First-principles data

- Ge3Si (space group P3m1), (11-20) surface, 5.9 Å film, hydrogen-capped: MS2 (remark: doubtful: it includes the strain energy of another functional's geometry) surface energy γ relative to the bulk crystal and gas-phase H₂ 0.209 J m⁻²
- fcc Co(111), 10.1 Å thick: RPBE work function 4.8 eV; vs experiment: Co (fcc, Fm-3m): work function = 5 eV
- monoclinic MgSiO₃ (space group C2/m): PBEsol avg. distance from Mg to its 6 NNs 2.110 Å
- orthorhombic NiCoSi₂ (space group Pmm2): PBE density of states N(E) averaged over approximately EF ± 0.4 eV 0.398 states/eV per atom, spin polarisation in the vicinity of the Fermi level -22.45 %, largest atomic spin magnetic moment 0.351 μB
- tetragonal IrSrBaO₄ (space group I4mm): PBEsol V/N 14 Å³/atom
- eta-AuSn4 (space group Ccce), (001) surface, 13.3 Å film: PBE density of states N(E) averaged over approximately EF ± 0.2 eV 0.572 states/eV per atom
- rhombohedral PdCo(112̄0) (space group R3̄m), 9.2 Å thick: PBEsol total magnetic moment per atom 1.1 Bohr magnetons per atom
- monoclinic Ga₄S₃Te₃ (space group Cm): PBE+D3(BJ) density 5.525 g/cm^3, mean nearest-neighbour (NN) spacing 2.547 Å, a-axis length 15.43 Å, lattice parameter b 3.753 Å, c-axis length 7.924 Å, β angle of the conventional unit cell 96.71 degrees
- hexagonal ReTiSi (space group P6̄2m): PBE density of states N(E) averaged over approximately EF ± 0.2 eV 0.237 states/eV per atom
- CaAg (space group Cmcm): PET-OMat-S (machine-learned potential) V/N 27 Å³/atom; vs experiment: volume = 27.22 Å³/atom (diffraction)
- monoclinic BiSbSeTe₂(010) (space group Cm), 4.3 Å thick: TPSS electron affinity χ 3.5 eV
- Bi₂BrI₂Cl₃, two-dimensional crystal: PBEsol (remark: doubtful) ionization potential 7.1 eV